We ran vdW-DF on La2CoHfO6 [P4/mmm] and found that its calculated VBM–CBM gap is 0.00 eV. When Al6As [R-3m] is calculated with hybrid DFT (HSE06), the calculated VBM–CBM gap is 0.00 eV. When VWCO [P3m1] is calculated with DFT (r2SCAN), the calculated VBM–CBM gap is 0.00 eV. We ran DFT (PBE) on Cu$_3$Sn [Pmmn] (+1.6% biaxial strain in the (001) plane) and found that its calculated VBM–CBM gap is 0.00 eV. Measurements on unstrained Cu3Sn (Cmcm) find a band gap of 0 eV (metallic, no gap). When YAl$_4$N$_5$ [C2/m] is calculated with r2SCAN+D3(BJ), the calculated VBM–CBM gap is 2.28 eV. When cubic SrF$_2$ (-1% biaxial strain in the (110) plane) is calculated with GW (G0W0@PBE), the calculated VBM–CBM gap is 10.21 eV. We ran DFT (r2SCAN) on SrRuO3 [I4/mcm] (+1.5% uniaxial strain along [100]) and found that its calculated VBM–CBM gap is 0.00 eV. In the lab, unstrained SrRuO3 (phase not stated) shows a band gap of 0 eV (metallic, no gap). When reidite (ZrSiO$_4$) (-2% biaxial strain in the (100) plane) is calculated with DFT (r2SCAN), the calculated VBM–CBM gap is 4.82 eV. When unstrained ZrSiO4 (amorphous) is measured, the band gap is 6.0 eV.